First-principles data

| crystal | space group | case | theory | remark | magnetization M [μB per atom] | expt. |
|---|---|---|---|---|---|---|
| ScMnNiPt | F4̄3m | - | WC | - | 1.1 | - |
| HfRu2Cd | P4/mmm | - | LDA | - | 0.0 | - |
| MnTiF₆ (manganese hexafluorotitanate) | Fm3̄m | uniaxial strain ∥ [111]: -1% | r2SCAN | - | 0.6 | - |
| Fe2Zn3 | P-3m1 | - | optB88-vdW | - | 0.8 | - |
| TiFeCoSi | F4̄3m | - | BEEF-vdW | - | 0.2 | saturation moment per atom = 0.3108 μB (magnetometry) |
| LiSrCuCl₆ | P312 | - | HSE06 | - | 0.2 | - |
| Au₇Co | Fm3̄m | - | r2SCAN | not the ground state | 0.3 | - |
| Cr2InGaO8 | Imm2 | - | PBEsol | - | 0.2 | - |